[PBEsol] CoRh(100) surface (I4_1/amd), 7.2 Å thick film (remark: doubtful): total magnetic moment per atom = 1.13 Bohr magnetons per atom
[r2SCAN] In4P3As (P-4m2), neutral Va(In) (next to 4 P), simulation box of 32 atoms: largest on-site spin moment = 0.168 Bohr magnetons
[r2SCAN] Zr4CuAu3AlGa3 (R3m) (remark: doubtful: the gap is so narrow that the bands may be inverted): direction-averaged hole mass mh (harmonic mean) = 0.360 m₀
[PBEsol] La3TiAlS7 (P63), Br substituting for S (site 3 of 3), 1 in 14 (remark: doubtful): degree of spin polarisation around EF = 33.14 %
[vdW-DF-cx] Ti3Ir2NiGa3 (P-62m), (10-10) surface, 12.3 Å film: density of states within about 0.2 eV of the Fermi energy = 0.725 states/eV per atom
[MACE-MPA-0 (machine-learned potential)] TaNb15 (Cmmm), neutral Nb vacancy (site 3 of 7), 32-atom cell, Nb-rich: formation energy E_f = 2.59 eV
[SCAN] Al3AuCa3Ge2 (P31m): density of states within about 0.4 eV of the Fermi energy = 0.188 states/eV per atom
[HISS] InSb2S4F, Ge substituting for Sb (5-fold site) in a sheet, 1 in 8 (remark: doubtful): EA = 4.63 eV
[PBEsol] RhTaO4 (P2/c): transverse acoustic velocity vT in polycrystalline form = 3.038 km s⁻¹, Debye temperature ΘD from the average sound velocity = 458.4 K
[PBEsol] Al2Ge2O7(010) surface (P2_1/c), 4.8 Å thick film: E_vac − E_VBM = 7.60 eV
[r2SCAN] WCaSr2O6 (P2_1/c): cell length a = 5.761 Å, lattice parameter b = 5.875 Å, c lattice constant = 10.00 Å; vs measured: a = 5.77, b = 5.854 Å (powder X-ray diffraction, on the paper's own axes)
[PBEsol] PtFeTiLi (F-43m): cell length a = 5.880 Å
[optB88-vdW] Hf2MoSi2 (P4/mbm) (remark: doubtful: it includes the strain energy of another functional's geometry): E_form = -0.69 eV/atom
[sX-LDA] In5Sb2PS3 (Pmm2): median energy of optical transitions = 4.052 eV
[SevenNet-0 (machine-learned potential)] Ge2SnN4 (R3m): Debye temperature ΘD from the average sound velocity = 530.4 K
[r2SCAN] MgIn6Sn2 (P-3m1), (11-20) surface, 7.8 Å film: workfunction = 4.00 eV
[r2SCAN+SOC] Sn3AuPd4Ba2 (P-4m2) (remark: doubtful: it includes the strain energy of another functional's geometry): E_form = -0.69 eV/atom
[LDA] CdLi2SiS4(100) surface (I-4), 14.0 Å thick film: E_vac − E_VBM = 5.90 eV
[r2SCAN] SnPt2Ca2 (C2/m): density of states within about 0.4 eV of the Fermi energy = 0.435 states/eV per atom
[r2SCAN] GaCu3Ca2 (P6_3/mmc): density of states within about 0.4 eV of the Fermi energy = 0.425 states/eV per atom
[HSE06] Li2ZnSi (P63/mmc), (0001) surface, 4.1 Å film (remark: doubtful: it includes the strain energy of another functional's geometry): γ_surf = 0.43 J m-2
[PBEsol] CsRbAg6Se4 (Cm): E_form = -0.42 eV/atom
[LDA] PtNi3Ge4 (Pm) (remark: doubtful: it includes the strain energy of another functional's geometry): E_form = -0.41 eV/atom
[r2SCAN] TaAs (tantalum arsenide) (I4_1md), Be(As), substituted fraction x = 1/18: substitution energy E_sub = 2.99 eV